ScCoSi (Pnma) by DFT-r2SCAN → EFG V_zz (Sc) -2.29 ×10²¹ V/m², η_Q(Sc) 0.59, absolute value of eQV_zz/h at the scandium nucleus 12.2 MHz, highest pure quadrupole resonance frequency of scandium 2.51 MHz, EFG V_zz (Co) -5.22 ×10²¹ V/m², η_Q(Co) 0.75
Sr₂AgSi₃ (Fddd) by DFT-r2SCAN → Bader partial charge averaged over Sr sites 1.39 e, Bader partial charge averaged over Ag sites -0.69 e, Bader partial charge averaged over Si sites -0.70 e
Ba2B6O9(OH)4 (P21) by DFT-r2SCAN → splitting of the top two valence bands 0.00 eV
MgInAs (R-3m) by r2SCAN+rVV10 → ΔE_f -0.4 eV per atom
tetraindium tritelluride (Pnnm) by DFT-HSE06 → computed E_g (direct) 0.48 eV, computed fundamental gap including spin–orbit effects 0.44 eV, computed spin-orbit-corrected direct band-gap energy 0.44 eV; vs expt.: band gap = 0.48 eV
Tl₄PoCl₂ (I-42d) by r2SCAN+rVV10 → computed E_g (direct) 1.28 eV, computed fundamental gap including spin–orbit effects 0.60 eV
C₆H₄BF₃N₂Se (P-1) by r2SCAN+rVV10 → mean Bader atomic volume of carbon 10.3 Å3, mean Bader atomic volume of hydrogen 6.1 Å3, mean Bader atomic volume of boron 1.1 Å3, mean Bader atomic volume of nitrogen 13.3 Å3, mean Bader atomic volume of selenium 23.1 Å3, mean Bader atomic volume of fluorine 16.1 Å3
Ca₄H₅Si₃B₅O₂₀ (P1) by DFT-r2SCAN → splitting of the top two valence bands 0.07 eV